Calculated properties

[DFT-PBE] Ge2 Ni1 Pt1 (space group Pmc2_1), (001) biaxial strain, ε = +2.4%: maximum first-shell bond length around nickel = 2.538 Å, lattice strain perpendicular to the (001) planes = -2.308 %
[DFT-PBEsol] rutile germanium dioxide (space group P4_2/mnm), uniaxially strained by +2% along [001], zero transverse strain: directionally averaged hole effective mass (harmonic mean) = 1.283 m_e, E_strain = 5.970 meV per atom, axial stress under uniaxial loading (tensile positive) = 9.889 GPa
[PET-OMat-S (machine-learned potential)] tetragonal perovskite SRO (space group I4/mcm), -0.75% axial strain in the [100] direction: E_strain = 0.308 meV per atom, axial stress under uniaxial loading (tensile positive) = -1.128 GPa
[DFT-PBEsol] PZT 50/50 (Pb2ZrTiO6) (space group Pmm2), +1.5% axial strain in the [100] direction: length of lattice vector a = 4.068 Å, lattice parameter b = 7.921 Å, length of lattice vector c = 4.232 Å, density ρ = 7.910 g/cc, average nearest-neighbor distance = 2.035 Å, minimum first-shell coordination distance d_min of Zr = 1.968 Å
[PET-MAD-S 1.6 (machine-learned potential)] MoSn3S8 (space group R-3m): elastic tensor component C44 = 25.84 GPa
[DFT-PBEsol] Pb3SnTi2O9 (space group Pm): formation energy from the elements = -2.10 eV per atom
[HSE06@PBE] demicheleite-(Br) (bismuth sulfobromide), (100) in-plane biaxial strain of +3%, no out-of-plane cell relaxation: theoretical VBM–CBM gap = 2.55 eV [observed: unstrained BiSBr (Pnma): band gap = 1.95 eV (experimental value quoted from Springer Materials)]
[MACE-MPA-0 (machine-learned potential)] Ba1 Ca1 O6 Ti2 (space group P4mm), (001) biaxial strain, ε = +1%: atomic volume = 12.9 A^3/atom
[DFT-r2SCAN] Mn1 Ni1 (space group P-6m2) (remark: not the ground state; doubtful; without LO-TO splitting): highest optical phonon frequency at Γ = 309 cm^-1
[DFT-PBE] S5 Ta1 V1 (space group Pm), at p = 1.5 GPa: theoretical VBM–CBM gap = 0.00 eV
[PW91] Ba1 Hf2 O6 Pb1 (space group P4/mmm): theoretical VBM–CBM gap = 3.38 eV
[MACE-MPA-0 (machine-learned potential)] Al2 La1 O6 Y1 (space group R32), (0001) biaxial strain, ε = -1.6%: E_strain = 7.914 meV per atom, avg. in-plane stress (+ = tension) = -7.457 GPa
[DFT-r2SCAN] Ga4SeS3 (space group Pm): lowest ω_opt(Γ) (< 0 if imaginary) = 69.36 cm^-1
[DFT (LDA)] As1 Na1 Se1 Te1 (space group P3m1): theoretical VBM–CBM gap = 0.58 eV
[rSCAN] Nb4AsP3 (space group Cm) (remark: doubtful: it includes the strain energy of another functional's geometry): formation energy from the elements = -1.00 eV per atom
[optB86b-vdW] γ-zirconium monohydride (remark: doubtful: it includes the strain energy of another functional's geometry): formation energy from the elements = -0.46 eV per atom